Calculated properties

In2CuAgTe2Se2 in C2, #5; r²SCAN+rVV10; volume per atom 28.6 A^3/atom
Zr in Cmcm, #63; r²SCAN; volume per atom 23.2 A^3/atom [experimental value: Zr (Im-3m): volume = 23.72 Å³/atom (diffraction)]
AlCuCa2O3S in P4/nmm, #129; r²SCAN; volume per atom 12.8 A^3/atom
Ca3V2H4Si2O8 in I-42d; r²SCAN; volume per atom 11.4 A^3/atom
La2FeIr2 in C2/c; r²SCAN; volume per atom 21.9 A^3/atom
Sn4Ni20CsTe8 in Cmmm, #65; r²SCAN+rVV10; volume per atom 20.6 A^3/atom
Mg2AlNbO6 in R3; r²SCAN; volume per atom 10.2 A^3/atom
W2NiBa4LiO12 in C2/m, #12; r²SCAN+U; volume per atom 13.2 A^3/atom
GaIr(BO3)2 in R-3; r²SCAN; volume per atom 8.9 A^3/atom
CdNi2MnSb2 in I-42d, #122; r²SCAN; volume per atom 18.3 A^3/atom
CuBiI4 in P4122, #91; r²SCAN; volume per atom 38.6 A^3/atom
Nb3Mo3Hg in P4/nmm; r²SCAN; volume per atom 17.5 A^3/atom